Simulation summary

Formula  Space group  Case  experimental value  Method  Remark  Result
RhPtAl2  No. 65  -  -  r2SCAN  -  density 10.57 g/cm³; mean distance to the nearest neighbour 2.628 Å; lattice constant a 5.746 Å; lattice constant b 6.583 Å; lattice constant c 2.922 Å; mean distance from the Rh site to its 12 nearest neighbours 2.718 Å
MgZr4InC2  No. 187  -  -  PET-MAD-S 1.6 (machine-learned potential)  -  lowest optical phonon at the zone centre (negative if imaginary) 45.76 cm⁻¹
chalcopyrite CuGaTe2  I-42d  +3% uniaxial strain along [100]  -  r2SCAN  without LO-TO splitting  top optical phonon 203 cm⁻¹
Si5C3  No. 160  -2% axial strain in the [0001] direction  -  PBEsol  -  lowest optical phonon at the zone centre (negative if imaginary) 85.24 cm⁻¹
Zr3Zn  No. 223  -  -  TPSS  -  density of states within about 0.2 eV of the Fermi level 0.886 states/eV per atom
AuHg2InTe4  I-42m  -  -  PBEsol  -  energy of formation -0.16 eV per atom
Cu2ZnIn2S5  No. 8  -  -  SevenNet-0 (machine-learned potential)  -  energy of formation -0.55 eV per atom
Ni2AuGa  No. 123  -  -  rSCAN  -  mean Fermi velocity 2.344 10⁵ m/s
NaIn3P2Te2  No. 115  -1% (001) biaxial strain  -  r2SCAN  -  energy relative to the unstrained cell 1.233 meV/atom; mean in-plane stress, positive in tension -0.639 GPa
ordered CsO4I0.5Br0.5  No. 119  +0.5% (001) biaxial strain  -  HSE06+BSE  -  binding energy of the lowest direct exciton 2.832 eV; energy of the lowest bright exciton 3.192 eV
CrRu2Si  No. 166  -  -  r2SCAN  -  net moment 0.00 μB per atom
RhTeS2  C2/m  +2.4% biaxial strain in the (001) plane  -  r2SCAN  -  lowest optical phonon at the zone centre (negative if imaginary) 53.56 cm⁻¹
K2ZrTeO6  No. 225  -  -  PBEsol  -  bulk modulus 164 GPa
Ti2VC3  Immm  -  -  HSE06  -  bulk modulus 299 GPa
Zr2RuPd  No. 225  -  -  WC  -  density of states within about 0.2 eV of the Fermi level 0.830 states/eV per atom; mean Fermi velocity 4.551 10⁵ m/s
Al7As2Sb5  No. 160  -  -  PBEsol  -  lowest optical phonon at the zone centre (negative if imaginary) 30.54 cm⁻¹; mean lattice thermal conductivity at 300 K 23.73 W/(m K); lattice thermal conductivity across the c axis at 300 K 26.13 W/(m K); lattice thermal conductivity along the c axis at 300 K 18.92 W/(m K); mean lattice thermal conductivity at 300 K with a single isotope of each element 24.05 W/(m K)
NaTlO2  No. 160  -  -  HSE06  -  calculated smallest direct gap 1.768 eV
LiCdAlS3  No. 8  -  -  r2SCAN  without LO-TO splitting  top optical phonon 477 cm⁻¹
BaSrMgMoO6  F-43m  at 5 GPa  -  DD-r2SCANH  -  calculated smallest direct gap 4.314 eV
ordered Sn0.2Si0.8C  No. 156  -  -  PBEsol  -  energy of formation 0.04 eV per atom
Rh2CdCu3  No. 65  with the lattice vectors of Rh2CdZn3  -  PBEsol+DMFT  -  largest lasting moment of a d shell in the paramagnet 0.218 μB; largest instantaneous moment of a d shell 1.166 μB; mass enhancement of the quasiparticles 1.270
Ba2SbAsO7  No. 74  -  -  PBEsol  -  mean electron mass 0.32 electron masses
BeCd3TeSe3  R3m  -  -  HSE06  -  energy of formation -0.69 eV per atom
LiSrCuF6  No. 149  -  -  TM  -  net moment 0.22 μB per atom
Sc4Ga7Si  No. 8  -  -  r2SCAN+D3(BJ)  -  volume 17.7 Å³ per atom
LaNaOTe  P4/nmm  -  -  r2SCAN  -  lowest optical phonon at the zone centre (negative if imaginary) 56.36 cm⁻¹; mean electronic relative permittivity 5.465; long-wavelength refractive index (mean over directions) 2.338; birefringence (extraordinary less ordinary index) -0.098
Bi2Te3-type In2Te3  R-3m  +4.5% uniaxial strain along [11-20]  -  optB88-vdW  -  lowest optical phonon at the zone centre (negative if imaginary) -36.59 cm⁻¹
KAgZn3S3O  No. 8  -  -  r2SCAN  doubtful  hole mass (harmonic mean over directions) 1.096 m_e
CsNaS  No. 187  -  CsNaS (P4/nmm): volume = 30.43 Å³/atom (diffraction)  AM05  -  volume 32.8 Å³ per atom
AuIn  No. 141  -  AuIn (phase not stated): band gap = 0 eV (a metal, no gap)  r2SCAN  -  calculated band gap 0.00 eV
ordered Hf0.5Ti1.5SiC3  No. 156  +1.5% (0001) biaxial strain  -  HSE06  -  calculated band gap 1.57 eV
SnSi3  Imm2  +1.6% uniaxial strain along [001]  -  HSE06  -  lowest optical phonon at the zone centre (negative if imaginary) 51.28 cm⁻¹